| Compound | Symmetry | Case | Functional | Remark | Result | measured |
|---|---|---|---|---|---|---|
| Ti2NbHfO8 | Cm, #8 | - | SevenNet-l3i5 (machine-learned potential) | without LO-TO splitting | highest-frequency Γ mode without LO–TO splitting 778 1/cm | - |
| AuCu3Sb4 | P2/m | - | PET-OMAD-S (machine-learned potential) | - | E_form -0.01 eV atom⁻¹ | - |
| Ni2Pd3CoFe2 | Amm2, #38 | - | EAM (force field) | - | G_Hill 49.73 GPa; E_VRH 135.3 GPa; Voigt-Reuss-Hill Poisson ratio ν_VRH 0.360; longitudinal wave velocity of the polycrystalline aggregate 4.808 km s⁻¹; speed of sound (shear waves, polycrystal) 2.249 km s⁻¹; Debye temperature ΘD from the average sound velocity 322.1 K | - |
| InNiCu2 | F-43m, #216 | - | r2SCAN | - | volume 13.4 A^3/atom | - |
| rock-salt NaBr | - | +3% (001) biaxial strain | PW91 | - | softest optical mode frequency at q = 0 (negative if unstable) 95.62 1/cm | - |
| CoPSe3 | R-3, #148 | pressure: 4 GPa | rev-vdW-DF2 | - | density of states within about 0.2 eV of the Fermi energy 0.315 states/eV per atom | - |
| galena (PbS) | - | pressure: 6 GPa | rSCAN | - | computed band-gap energy 0.31 eV | PbS (Fm-3m) at ambient pressure: band gap 0.4 eV (bulk) |
| BiGaFe3Y | P-6m2, #187 | - | SevenNet-l3i5 (machine-learned potential) | not the ground state | compression modulus 81 GPa | - |
| 14H-SiC | P3m1 | -1.6% uniaxial strain along [11-20] | GFN1-xTB (tight binding) | - | computed direct gap Eg,dir 2.850 eV | unstrained SiC (cubic, F-43m): smallest direct gap 6.0 eV (300 K) |
| tetragonal TiPbO3 | P4mm, #99 | uniaxial [001] strain of -2.25%, laterally clamped | PBE | - | computed band-gap energy 1.88 eV | - |
| MoW | Cmme, #67 | -0.8% (001) biaxial strain | PBEsol | - | cell length a 3.114 Å; lattice parameter b 4.410 Å; lattice parameter c 8.960 Å; calculated density 15.10 g/cm³; average nearest-neighbor distance 2.699 Å; minimum distance from W to its nearest neighbors 2.699 Å | - |
| ZnCd2S2Se | I-4m2, #119 | -0.5% (001) biaxial strain | PBEsol | - | volume 23.8 A^3/atom | - |
| Ni6VNb | C2/m, #12 | +2% strain applied along the [001] axis | PBEsol | - | maximum first-shell bond length around niobium 2.590 Å; average lateral strain -0.727 % | - |
| MoReS2Te2 | P3m1 | - | PBE+D3(BJ) | - | cell length a 3.282 Å; lattice parameter c 12.87 Å; calculated density 8.315 g/cm³; average nearest-neighbor distance 2.505 Å; minimum distance from Re to its nearest neighbors 2.362 Å; maximum first-shell bond length around rhenium 2.362 Å | - |
| 1T-RhTe2 | P-3m1, #164 | - | PBEsol | without LO-TO splitting | highest-frequency Γ mode without LO–TO splitting 197 1/cm | - |
| SnHfSe10 | - | two-dimensional (2D) nanosheet | PBE | - | electron work function 5.23 eV | - |
| monoclinic WO3 | P21/c, #14 | biaxially strained by +1.6% in the (001) plane, cell otherwise fixed | PET-OMat-S (machine-learned potential) | doubtful | strain energy per atom 9.844 meV/atom; average in-plane normal stress (+ tensile, − compressive) 5.964 GPa | - |
| Ta2NbN3 | Imm2 | Imm2 order with 42% unlike pairs | PBE | - | density of states within about 0.4 eV of the Fermi energy 0.076 states/eV per atom; total energy with respect to the Imm2 configuration with 50% unlike-atom pairs -1.619 meV/atom | - |
| Al2GaInSb4 | Pmm2, #25 | pressure: 3 GPa | PBEsol | - | reciprocal of the direction-averaged inverse hole effective mass 0.125 mₑ | - |
| L12 GaPt3 | - | - | LDA | - | density of states within about 0.2 eV of the Fermi energy 0.601 states/eV per atom; Fermi-surface average of vF 3.657 10⁵ m/s | - |
| L12 Pt3Cd | - | at the lattice parameters of MnPt3 | MACE-MPA-0 (machine-learned potential) | - | G_Hill 85.49 GPa; E_VRH 232.1 GPa; elastic stiffness coefficient c11 338.3 GPa; elastic stiffness coefficient c12 237.3 GPa; elastic stiffness coefficient c44 121.7 GPa; Voigt-Reuss-Hill Poisson ratio ν_VRH 0.357 | - |
| ZrSn3S4Se4 | P-3m1, #164 | - | HSE06@PBE | - | computed band-gap energy 1.33 eV | - |
| zinc-blende CdS | F-43m, #216 | - | PBEsol | doubtful: it includes the strain energy of another functional's geometry | energy relative to wurtzite 1.49 meV/atom | - |
| In3GaP4 | P-43m | - | PBEsol | - | computed direct gap Eg,dir 0.765 eV | In0.75Ga0.25P (P63mc): band gap 1.6 eV (nanostructure, 10 K, photoluminescence assigned to band-to-band emission) |